Calculated properties

crystal  space group  system  expt.  functional  remark  result
AgAl₄  R-3m, no. 166  -  -  HSE06  doubtful: it includes the strain energy of another functional's geometry  E_f -0.02 eV atom⁻¹
Hf₂Ti₂CN  Pm, no. 6  -  -  HSE06  -  density of electronic states g(E) within roughly 0.2 eV on either side of the Fermi level 0.380 states/eV per atom
MnZrF₆  R-3, no. 148  -  -  PBEsol+SOC  -  net spin moment 0.62 μB per atom
Zn₃BiClI₂  Pm, no. 6  -  -  B1WC  -  calculated bandgap 0.92 eV
SnAu₂InSb₂  P-4m2, no. 115  -  -  GGA-PBEsol  -  cell volume per atom 25.1 Å³ per atom
Hf₂TiS₆  R-3, no. 148  -  -  rVV10  -  E_f -1.60 eV atom⁻¹
scheelite-type ScVO₄  I4₁/a, no. 88  +0.75% isotropic strain within the (001) plane  unstrained ScVO4 (I41/amd): optical gap = 3.49 eV (77 K, lowest band of the luminescence excitation spectrum)  evGW0@r²SCAN  -  calculated direct gap Eg,dir 4.549 eV
ZrPtAl  P-62m, no. 189  -  -  HSE06  -  density of electronic states g(E) within roughly 0.2 eV on either side of the Fermi level 0.198 states/eV per atom
KCaCoH₆  F-43m, no. 216  -  -  LDA  -  E_f -0.53 eV atom⁻¹
CaCu₂GaAl  I-4m2, no. 119  -  -  GGA-PBEsol  -  resistivity ρ at 300 K 9.5 μΩ·cm
TaV₅Pd₄  Cmmm, no. 65  -  -  PET-MAD-S 1.6 (machine-learned potential)  -  isotropic aggregate VS 2.386 km/s; Debye temperature from elastic constants 327.8 K
NbZr₂C  Cmcm, no. 63  +1% isotropic strain within the (010) plane  -  HSE06  -  cell volume per atom 16.8 Å³ per atom
SrLaPd₂As₂  C2/m, no. 12  -  -  HSE06  -  density of electronic states g(E) within roughly 0.4 eV on either side of the Fermi level 0.224 states/eV per atom
ordered In₀.₅Ga₀.₅S  Pmn2₁, no. 31  ε_[010] = -0.8%, uniaxial  -  r²SCAN  -  min. optical phonon freq. at Γ (imag. as negative) 51.77 1/cm; lattice thermal conductivity (κxx + κyy + κzz)/3 at room temperature 6.849 W/mK; average lattice thermal conductivity of the isotopically pure crystal at room temperature 6.892 W/mK
TaCu₂Al  P4mm, no. 99  -  -  GGA-PBEsol  -  incompressibility 166 GPa
Ti₆AgAl  P-6m2, no. 187  -  -  LDA+SOC  doubtful: it includes the strain energy of another functional's geometry  E_f -0.09 eV atom⁻¹
ordered Zr₀.₅Ti₀.₅PdCuAl  P-4m2, no. 115  -  -  SCAN  -  density of electronic states g(E) within roughly 0.2 eV on either side of the Fermi level 0.429 states/eV per atom
Sc3Pd2Ga3Si  P-62m  -  -  HSE06  -  G_VRH 57.18 GPa; Young's modulus (Voigt–Reuss–Hill average) 146.0 GPa; stiffness matrix element C11 200.5 GPa; stiffness matrix element C12 70.45 GPa; stiffness matrix element C13 73.61 GPa; stiffness matrix element C33 151.3 GPa
chalcopyrite MgGeSb₂  -  -  -  HISS  -  calculated direct gap Eg,dir 1.355 eV
BaPt₄Cd  F-43m, no. 216  (001)-plane biaxial strain: +2%, cell clamped out of plane  -  HSE06  without LO-TO splitting  maximum zone-center phonon frequency (no LO-TO splitting) 177 1/cm
Ti₃Sn  Pm-3m, no. 221  +0.8% isotropic strain within the (001) plane  -  HSE06  without LO-TO splitting  maximum zone-center phonon frequency (no LO-TO splitting) 266 1/cm
MgZn₂O₃  I4/mmm, no. 139  under 1.5 GPa pressure  -  PET-MAD-S 1.6 (machine-learned potential)  -  cell volume per atom 9.5 Å³ per atom
LaBiRuAlO₆  R3, no. 146  under 3 GPa pressure  -  r²SCAN+D3(BJ)  -  cell volume per atom 11.4 Å³ per atom
In₄GaAsBi₄  Imm2, no. 44  -  -  r²SCAN  without LO-TO splitting  maximum zone-center phonon frequency (no LO-TO splitting) 189 1/cm